Computed values

Compound  Space group  System  Functional  Computed band-gap energy [eV]  experimental value
2H ε-gallium selenide  -  2D form, 4 ML  DFT (r2SCAN)  1.53  GaSe (monolayer, P-6m2): band gap = 3.5 eV (monolayer, film, scanning tunnelling spectroscopy)
Ge4SeS3  -  sheet  LDA+SOC  1.32  -
Ni2PAs(010)  C2/m, no. 12  8.7 Å thick film  DFT (r2SCAN)  0.00  -
Al3AsPSb  C222_1, no. 20  -  DFT (PBEsol)  0.98  -
CoNiAl2(100)  Pmma, no. 51  4.0 Å thick film  DFT (r2SCAN)  0.00  -
ZrSnS4  P2/m  -  TPSS  0.00  -
NaC (sodium carbide)  Immm, no. 71  -  HSE06@PBE  4.72  -
LiInAsCl  R3m, no. 160  -  revPBE  0.88  -